Computed values

Nb3Mo4 intermetallic (space group C2/m), (001) slab, 7.1 Å film; PBE+rVV10L; density of states within about 0.2 eV of the Fermi level 1.050 states/eV per atom
PbBi intermetallic (space group P4/mmm); r²SCAN; density of states within about 0.2 eV of the Fermi level 0.488 states/eV per atom; mean Fermi velocity 11.67 10⁵ m/s
4H-SnS2, nanosheet, 1 layer; revPBE+D3(BJ); electron affinity 5.40 eV; vs measured: SnS2 (P-3m1): electron affinity = 4.16 eV (single crystal, 300 K, slight surface contamination, possible band bending, XPS and IPES)
scandium gallium aluminum nitride ScGa2AlN4 (space group P3m1); HSE; theoretical widest gap near the Fermi level 3.578 eV; theoretical gap between filled and empty levels 3.578 eV
Hf3TaSe7Te (space group P3m1); rVV10; density of states within about 0.4 eV of the Fermi level 0.289 states/eV per atom
ordered Ge0.5Si0.5O2 (space group P-421m), neutral O self-interstitial, 24-atom cell; GGA-PBE; theoretical widest gap near the Fermi level 2.758 eV; theoretical gap between filled and empty levels 2.758 eV
MgGeO3 (space group C2/m); r²SCAN; theoretical widest gap near the Fermi level 3.339 eV; theoretical gap between filled and empty levels 3.339 eV; vs measured: MgGeO3 (Pbca): optical gap = 5.68 eV (polycrystal, 295 K, diffuse reflectance)
ordered Mg0.5Zn0.5Se(11-20) (space group P3m1), 6.1 Å film; HSE; theoretical smallest direct gap 3.531 eV
scandium antimonide ScSb, slab cut parallel to the (001) plane, about 12 Å thick, with Al for the outermost Sc; GGA-PBEsol; work function 5.06 eV
B2 NiAl, substitutional Cr on the Al site, 1 in 16; MACE-MPA-0 (machine-learned potential); substitution energy 1.77 eV
ordered NaBr0.75Cl0.25 (space group Pm-3m); GGA-PBE; transverse speed of sound in a polycrystal 2.049 km/s; elastic Debye temperature 227.9 K
BiInAsSb(11-20) (space group R3m), 6.2 Å film; GGA-PBE (remark: doubtful); density of states within about 0.2 eV of the Fermi level 0.527 states/eV per atom